Q: What does hybrid DFT (HSE06) give for trigonal YGa4AlN6 (space group P3m1, No. 156) (remark: doubtful: it includes the strain energy of another functional's geometry)?
A: The formation energy from the elements is -0.76 eV atom⁻¹.

Task: estimate the r²SCAN-L result for hexagonal IrZnGa (space group P-62m, No. 189) (remark: doubtful: it includes the strain energy of another functional's geometry).
Answer: formation energy from the elements -0.31 eV atom⁻¹

Q: What does DFT (r2SCAN) give for orthorhombic Mn3HgS3Te (space group Pmm2, No. 25) (remark: not the ground state)?
A: The frequency of the lowest Γ-point optical mode (negative values denote imaginary frequencies) is 19.52 cm-1.

Q: What does vdW-DF2 give for rhombohedral cesium iodate (space group R3m, No. 160)?
A: The calculated bandgap energy is 2.93 eV.
As measured, it has a band gap of 4.2 eV (powder).

Task: estimate the DFT (LDA) result for L12 Cu3Al.
Answer: mean atomic volume 11.5 A^3/atom

Task: estimate the GW (G0W0 from r²SCAN) result for trigonal Zn8SeTe7 (space group P3m1, No. 156) ((10-10)-plane biaxial strain: -3%).
Answer: calculated direct band gap 1.750 eV

Q: What does hybrid DFT (HSE06) give for monoclinic Cu2InScO4 (space group P2/m, No. 10)?
A: The calculated direct band gap is 2.865 eV.

Task: estimate the PET-MAD-S 1.6 (machine-learned potential) result for tetragonal KAcPb2Se4 (space group I4/mmm, No. 139).
Answer: mean atomic volume 31.2 A^3/atom

Q: What does DFT (r2SCAN) give for BeCN2 (space group I-4m2) (+4.5% biaxial strain in the (001) plane, other dimensions held)?
A: The mean nearest-neighbour distance is 1.373 angstrom, the distance from nitrogen to the closest atom in its first coordination shell is 1.229 angstrom and the longest N–neighbour distance in the first coordination sphere is 1.229 angstrom.

Q: What does DFT-PBEsol give for monoclinic Cu2CdPbSTe3 (space group Cm, No. 8)?
A: The density of electronic states g(E) within roughly 0.2 eV on either side of the Fermi level is 0.277 states/eV per atom, the modulus of rigidity (Hill average) is 15.99 GPa, the isotropic Young's modulus in the Voigt–Reuss–Hill (VRH) scheme is 43.49 GPa, the VRH Poisson's ratio is 0.360, the longitudinal sound velocity vl (polycrystalline) is 3.374 km s⁻¹ and the polycrystalline shear wave velocity is 1.577 km s⁻¹.

Task: estimate the HSE06+D3(BJ) result for triclinic PtSe2Br6 (space group P-1, No. 2) (remark: doubtful).
Answer: hole effective mass (harmonic mean over directions) 0.787 m_e

Q: What does DFT (LDA) give for RbLiMgS2 (space group I-4m2)?
A: The calculated direct band gap is 3.170 eV.

Task: estimate the hybrid DFT (HSE06) result for Zn6TiO8 (space group Fm-3m) (+1.5% uniaxial strain along [111], other dimensions held).
Answer: calculated direct band gap 3.206 eV

Task: estimate the optB88-vdW result for orthorhombic Hf2Sn (space group Cmmm, No. 65).
Answer: formation energy from the elements -0.23 eV atom⁻¹

Task: estimate the hybrid DFT (HSE06) result for tetragonal TaW2Mo2 (space group I4/mmm, No. 139).
Answer: calculated bandgap energy 0.00 eV

Task: estimate the PET-MAD-S 1.6 (machine-learned potential) result for Hg3Cd5S8 (space group R3m).
Answer: modulus of rigidity (Hill average) 13.08 GPa, isotropic Young's modulus in the Voigt–Reuss–Hill (VRH) scheme 36.49 GPa, elastic tensor component C11 81.28 GPa, elastic tensor component C12 49.70 GPa, elastic tensor component C13 43.78 GPa and elastic tensor component C33 85.70 GPa

Task: estimate the DFT (LDA) result for NiSi2 (space group Fm-3m) (+2% biaxial strain in the (001) plane, other dimensions held).
Answer: density of electronic states g(E) within roughly 0.2 eV on either side of the Fermi level 0.302 states/eV per atom, mean Fermi speed 6.921 10⁵ m/s, Drude ħω_p (rms average over x, y and z) 5.774 eV, basal-plane Drude plasma energy ħω_p 5.835 eV, free-carrier plasma energy in the c direction 5.651 eV and ρ0λ averaged over transport directions 12.13 10⁻¹⁶ Ω m²
As measured, unstrained NiSi2 (Fm-3m) has a plasma energy of 4.6 eV (Drude fit to optical constants).

Q: What does hybrid DFT (HSE06) give for YHfInAl (space group P4mm)?
A: The frequency of the lowest Γ-point optical mode (negative values denote imaginary frequencies) is 85.24 cm-1.

Q: What does rVV10 give for monoclinic P2Se (space group P2_1/m, No. 11) ((001)-plane biaxial strain: -1.5%) (remark: without LO-TO splitting)?
A: The maximum zone-center phonon frequency (no LO-TO splitting) is 442 cm-1.

Q: What does TM give for monoclinic Ba2SrTeS2 (space group Cm, No. 8)?
A: The calculated bandgap energy is 1.73 eV.

Task: estimate the DFT (r2SCAN) result for orthorhombic Cd2Zn2SSe3 (space group Amm2, No. 38).
Answer: electron effective mass m* 0.12 m_e

Q: What does PET-OMAD-S (machine-learned potential) give for monoclinic Cu2HgSiSSe3 (space group Cm, No. 8)?
A: The modulus of rigidity (Hill average) is 23.15 GPa, the isotropic Young's modulus in the Voigt–Reuss–Hill (VRH) scheme is 62.47 GPa, the VRH Poisson's ratio is 0.349, the longitudinal sound velocity vl (polycrystalline) is 4.035 km s⁻¹, the polycrystalline shear wave velocity is 1.943 km s⁻¹ and the Debye temperature (elastic) is 235.2 K.

Q: What does HSE12 give for orthorhombic Si3CSn2 (space group Imm2, No. 44)?
A: The density of electronic states g(E) within roughly 0.4 eV on either side of the Fermi level is 0.105 states/eV per atom.

Q: What does optB86b-vdW give for ZnPdPtSi2 (space group C2)?
A: The density of electronic states g(E) within roughly 0.4 eV on either side of the Fermi level is 0.298 states/eV per atom.

Q: What does AM05 give for TlMgInI2Br4 (space group C2)?
A: The average electronic part of the relative permittivity is 4.194 and the n_avg (long-wavelength limit, mean over directions) is 2.048.

Q: What does DFT-PBEsol give for tetragonal WPd6Zn (space group P4/mmm, No. 123)?
A: The frequency of the lowest Γ-point optical mode (negative values denote imaginary frequencies) is 106.8 cm-1, the basal-plane ρe-ph at 300 K is 36.50 uOhm cm, the phonon-limited electrical resistivity ρc at 300 K is 64.42 uOhm cm, the electron-phonon coupling strength λ is 0.196 and the conduction-electron mean free path at 300 K is 9.440 nm.

Task: estimate the DFT (r2SCAN) result for cubic gallium antimonide (applied [110]–[001] shear of +6.75%).
Answer: mean nearest-neighbour distance 2.620 angstrom, distance from gallium to the closest atom in its first coordination shell 2.620 angstrom and longest Ga–neighbour distance in the first coordination sphere 2.697 angstrom

Q: What does DFT (r2SCAN) give for tetragonal ZrMoN (space group P4/nmm, No. 129) (ε_[110] = -1%, uniaxial)?
A: The intrinsic resistivity at 300 K is 18.7 uOhm cm.

Task: estimate the MACE-MPA-0 (machine-learned potential) result for orthorhombic Mn4ZnGa3Ge4 (space group Amm2, No. 38).
Answer: mean atomic volume 15.0 A^3/atom

Q: What does PET-OMat-S (machine-learned potential) give for Y4Bi3Sb (space group Cmmm) (remark: without LO-TO splitting)?
A: The maximum zone-center phonon frequency (no LO-TO splitting) is 165 cm-1.

Task: estimate the PET-OMAD-S (machine-learned potential) result for monoclinic SnTa2O6 (space group C2/c, No. 15) (remark: without LO-TO splitting).
Answer: maximum zone-center phonon frequency (no LO-TO splitting) 890 cm-1

Task: estimate the DFT-PBEsol result for monoclinic In5P3AsSb (space group Cm, No. 8) (remark: without LO-TO splitting).
Answer: maximum zone-center phonon frequency (no LO-TO splitting) 320 cm-1